{"compound": "hexagonal HfN4Nb2Ta", "space_group": "P-6m2", "system": "P-6m2 ordering, 40% unlike pairs", "method": "PET-OMat-S (machine-learned potential)", "V/N [Å^3/atom]": 11.0}
{"compound": "CaCl4Hg", "system": "two-dimensional structure", "method": "HSEsol", "E_vac − E_CBM [eV]": 4.65}
{"compound": "TiVMoN3", "space_group": "P3m1", "system": "at 1.5 GPa", "method": "DFT-PBEsol", "density of electronic states g(E) within roughly 0.2 eV on either side of the Fermi level [states/eV per atom]": 0.521}
{"compound": "cubic Fe4La3O12Y", "space_group": "Im-3m", "system": "constrained to the La3YAl4O12 lattice", "method": "DFT-PBEsol", "mean nearest-neighbour distance [Å]": 2.030, "average of the 6 shortest interatomic distances from the Fe site [Å]": 1.876}
{"compound": "cubic Cs2F6Si", "space_group": "Fm-3m", "system": "at a pressure of 2.5 GPa", "method": "CHGNet 0.3.0 (machine-learned potential)", "V/N [Å^3/atom]": 18.3, "experiment": "Cs2F6Si (Fm-3m) at ambient pressure: volume 19.52 Å³/atom (diffraction)"}
{"compound": "rhombohedral Cd2Hg2Te5Zn", "space_group": "R3m", "system": "-0.75% isotropic strain within the (0001) plane", "method": "DFT-PBE", "V/N [Å^3/atom]": 34.8}
{"compound": "orthorhombic AlGa2N3", "space_group": "Imm2", "system": "+1% isotropic strain within the (001) plane", "method": "PBE+D3(BJ)", "calculated direct band gap [eV]": 2.418, "experiment": "AlGa2N3 (alloy, P63mc): band gap 4.09 eV (film, photoluminescence peak)"}
{"compound": "rhombohedral BiCrO3", "space_group": "R32", "system": "uniaxially strained by -1% along [0001]", "method": "PBE0", "net magnetic moment μ [μB per atom]": 0.60, "experiment": "unstrained BiCrO3 (C2/c): saturation moment per atom 0.01 μB (in a saturating field, approximate weak net moment of antiferromagnet, below 120 K)"}
{"compound": "RbLaAsCl", "space_group": "R3m", "system": "+0.5% biaxial strain in the (0001) plane", "method": "HSE06@PBE", "calculated direct band gap [eV]": 2.648}
{"compound": "trigonal SSe2V2", "space_group": "P-3m1", "system": "at a pressure of 1 GPa", "method": "PBE+D3(BJ)", "net magnetic moment μ [μB per atom]": 0.80}
{"compound": "hexagonal HfLu", "space_group": "P-6m2", "system": "constrained to the HfZr lattice", "method": "WC", "density of electronic states g(E) within roughly 0.2 eV on either side of the Fermi level [states/eV per atom]": 1.250, "average Fermi velocity [10⁵ m/s]": 2.857}
{"compound": "NiPS3", "space_group": "C2/m", "system": "+0.75% biaxial strain in the (001) plane", "method": "rVV10", "net magnetic moment μ [μB per atom]": 0.00}
{"compound": "orthorhombic Al4As5Ga", "space_group": "Imm2", "system": "uniaxially strained by +0.5% along [001]", "method": "PET-MAD-S 1.6+D3(BJ) (machine-learned potential)", "elastic strain energy [meV atom⁻¹]": 0.129, "axial stress under uniaxial loading (tensile positive) [GPa]": 0.361}
{"compound": "rhombohedral CdGeO3", "space_group": "R-3c", "system": "-1% isotropic strain within the (0001) plane", "method": "DFT-PBEsol", "a-axis length [Å]": 5.226, "lattice parameter c [Å]": 13.02, "ρ [g cm⁻³]": 7.538, "mean nearest-neighbour distance [Å]": 1.962, "minimum distance from O to its nearest neighbors [Å]": 1.910, "longest O–X distance (X = first-shell neighbor) [Å]": 1.910, "experiment": "unstrained CdGeO3 (diopside type, C2/c): density 5.7 g/cm³ (direct density measurement)"}
{"compound": "MnO3P", "system": "two-dimensional structure", "method": "hybrid DFT (HSE06)", "remark": "not the ground state", "E_vac − E_VBM [eV]": 8.19}
{"compound": "orthorhombic Al2GaP3", "space_group": "Imm2", "method": "DFT-PBEsol", "remark": "without LO-TO splitting", "maximum zone-center phonon frequency (no LO-TO splitting) [cm-1]": 440}